DFT results

* monoclinic hafnium dioxide, at p = 9 GPa: DFT (PBE) mean electron effective mass 1.32 m_e
* 15R-zinc(II) sulfide: B3LYP computed smallest direct gap 3.785 eV; vs lab value: ZnS (β, F-43m): band gap 3.6 eV (0 K)
* Ga2B2N3As [Pmm2], at the lattice parameters of Al2B2N3As: rVV10 lowest optical phonon at the zone centre (negative if imaginary) -184.4 cm⁻¹
* elpasolite cesium sodium indium chloride: DFT (PBEsol) volume 28.9 Å³/atom
* ZrHfSr2O6 [P4/mmm]: DFT (PBEsol) computed band gap 3.44 eV
* CuGaInO4 [R3m], uniaxial strain ∥ [11-20]: +0.75%: DFT (PBE) net magnetic moment 0.14 μB/atom
* chalcopyrite lithium gallium ditelluride: PBE+D3 computed smallest direct gap 1.718 eV; vs lab value: band gap 2.41 eV (chalcopyrite, single crystal, 298 K)
* Mn2IrFe [Fm-3m], uniaxial ε_[001] = +1%, ε⊥ = 0: DFT (PBE) mean distance to the nearest neighbour 2.556 Å, shortest distance from Mn to its first shell of neighbours 2.556 Å, longest distance from Mn to its first shell of neighbours 2.556 Å
* MnFePd6 [Fm-3m]: r2SCAN meta-GGA density of states within about 0.2 eV of the Fermi level 0.614 states/eV per atom, spin polarisation near the Fermi level -42.89 %, shear modulus (Hill average) 65.83 GPa, Young's modulus (Hill average) 175.5 GPa, elastic constant C11 228.7 GPa, elastic constant C12 148.6 GPa
* GeSn2C2 [Imm2], at 0.5 GPa: rev-vdW-DF2 lattice constant a 2.984 Å, lattice constant b 3.000 Å, lattice constant c 38.91 Å, density 6.371 g/cm³, mean distance to the nearest neighbour 2.128 Å, shortest distance from C to its first shell of neighbours 1.698 Å
* pyrochlore lanthanum hafnium oxide [Fd-3m]: DFT (PBE) volume 14.3 Å³/atom
* gamma-tellurium(IV) oxide [P212121], (001) plane strained biaxially by +1.5%: DFT (PBE) longest distance from O to its first shell of neighbours 2.105 Å, strain normal to the (001) plane -0.693 %
* RuIrCl6, 2D form, uniaxial ε = -1% along the shortest lattice translation: DFT (PBE) density of states within about 0.2 eV of the Fermi level 0.895 states/eV per atom, spin polarisation near the Fermi level -95.97 %, largest spin moment on one atom 0.696 μB, energy relative to the unstrained cell 0.358 meV/atom, uniaxial stress, positive in tension -0.264 N/m
* SnSiO4 [Cmmm], -0.5% uniaxial strain along [001]: DFT (PBEsol) energy relative to the unstrained cell 0.312 meV/atom, uniaxial stress, positive in tension -1.884 GPa
* cubic potassium tetrahydroborate [F-43m], uniaxial strain ∥ [110]: -2%: GW (G0W0@PBE) computed smallest direct gap 9.584 eV
* CaNaAsO4 [Pnma], (001) plane strained biaxially by +3%: B3LYP computed band gap 5.61 eV
* HfSiO4 (hafnium orthosilicate) [Cmmm]: DFT (PBEsol) lowest optical phonon at the zone centre (negative if imaginary) 141.8 cm⁻¹, mean electronic relative permittivity 4.320; vs lab value: HfSiO4 (phase not stated): electronic permittivity 3.8
* MgNiH2 [P4/mmm], +2% biaxial strain in the (001) plane: DFT (PBEsol) lattice constant a 3.317 Å, lattice constant c 3.097 Å, density 4.142 g/cm³, mean distance to the nearest neighbour 1.811 Å, shortest distance from Ni to its first shell of neighbours 1.659 Å, longest distance from Ni to its first shell of neighbours 1.659 Å
* TaO2F (tantalum dioxide fluoride) [P42/mmc], (001) plane strained biaxially by +3%: DFT (PBE) lattice constant a 4.097 Å, lattice constant c 7.742 Å, density 5.928 g/cm³, mean distance to the nearest neighbour 1.992 Å, shortest distance from O to its first shell of neighbours 1.936 Å, longest distance from O to its first shell of neighbours 2.048 Å
* Ti2NP [R-3m]: PET-OMat-S (machine-learned potential) (remark: without LO-TO splitting) highest zone-center phonon frequency 503 cm-1
* Pb2SeTe [R-3m]: MACE-MPA-0 (machine-learned potential) volume 32.8 Å³/atom
* Li2ClF [P4/mmm]: DFT (PBEsol) volume 12.7 Å³/atom
* NbTiCP [R3m]: DFT (PBEsol) (remark: without LO-TO splitting) highest zone-center phonon frequency 588 cm-1
* fcc aluminium, at p = 6 GPa: DFT-LDA volume 14.9 Å³/atom; vs lab value: Al (Fm-3m) at ambient pressure: volume 16.41 Å³/atom (diffraction)
* MoWSe3Te, 2D form: DFT (PBE) lattice constant a 3.383 Å, lattice constant b 5.842 Å, mean distance to the nearest neighbour 2.574 Å, height between the outermost atoms 3.558 Å
* Zn4HfSiO8 [I-4]: DFT (PBE) (remark: doubtful: it includes the strain energy of another functional's geometry) formation energy -2.07 eV/atom
* ZnNaP [P4/nmm], uniaxial strain ∥ [001]: -3%: DFT (PBE) uniaxial stress, positive in tension -2.071 GPa
* GeSn3O4 [Cm]: r2SCAN+rVV10 volume 16.8 Å³/atom
* MoWS2Te2 [P-6m2]: HSE06 hybrid DFT (remark: doubtful: the step to a band edge, which was taken from another method's bands, may not hold here) computed band gap 0.00 eV
* Pd5Co2Fe3 [C2/m], +1.6% biaxial strain in (100), no Poisson relaxation: EAM (force field) energy relative to the unstrained cell 8.656 meV/atom, mean in-plane stress, positive in tension 6.313 GPa
* cubic zirconium mononitride: DFT-LDA volume 11.6 Å³/atom; vs lab value: volume 11.99 Å³/atom (diffraction)
* Ga4PAs3 [R3m], +1% biaxial strain in the (0001) plane: DFT (PBE) lattice constant a 4.061 Å, lattice constant c 39.24 Å, density 4.752 g/cm³, mean distance to the nearest neighbour 2.459 Å, shortest distance from Ga to its first shell of neighbours 2.390 Å, longest distance from Ga to its first shell of neighbours 2.490 Å